OFR2 gives RhBiSe [P213] (at 10 GPa) an atomic volume of 19.4 A^3/atom.
r2SCAN-L predicts that trigonal Zr3TiBi2P2 [No. 156] has an atomic volume of 21.3 A^3/atom.
LDA predicts that tetragonal Al2CS [No. 122] has an atomic volume of 15.0 A^3/atom.
PBEsol gives cubic MgZn3S4 [No. 215] (-1.5% equibiaxial strain in (001)) an atomic volume of 19.7 A^3/atom.
PBEsol gives monoclinic Hg4STe2Se [No. 8] an atomic volume of 30.7 A^3/atom.
PBEsol gives Na2LiO9 [Imm2] an atomic volume of 11.8 A^3/atom.
r2SCAN+D3(BJ) gives triclinic AsPO2F6 [No. 2] (under an applied pressure of 8 GPa) an atomic volume of 10.3 A^3/atom.
r2SCAN gives Sr3Ti2SnO9 [P-3m1] (-1.2% uniaxial strain along [11-20]) an atomic volume of 12.3 A^3/atom.
HSE06 predicts that tetragonal Hf5Ru3 [No. 123] has an atomic volume of 18.1 A^3/atom.
CHGNet 0.3.0 (machine-learned potential) predicts that monoclinic ZnSiPSb [No. 9] (-0.75% equibiaxial strain in (001)) has an atomic volume of 23.5 A^3/atom.
MACE-MPA-0 (machine-learned potential) predicts that In3BN4 [P-43m] has an atomic volume of 12.6 A^3/atom.
LDA predicts that Al4NAs3 [Amm2] has an atomic volume of 18.7 A^3/atom.
r2SCAN+rVV10 predicts that hexagonal Zr3Ti3CuSe2 [No. 189] has an atomic volume of 17.4 A^3/atom.
r2SCAN+D4 gives cubic InN an atomic volume of 15.5 A^3/atom. Experimentally, InN (P63mc) has a volume of 15.39 Å³/atom (diffraction).
r2SCAN+D3(BJ) predicts that Rb2ZnO2 [Ibam] has an atomic volume of 18.4 A^3/atom. As measured, Rb2ZnO2 (P21/c) has a volume of 21.15 Å³/atom (diffraction).
PBEsol predicts that rhombohedral HgGa4P4Se [No. 160] (+0.75% equibiaxial strain in (0001)) has an atomic volume of 21.7 A^3/atom.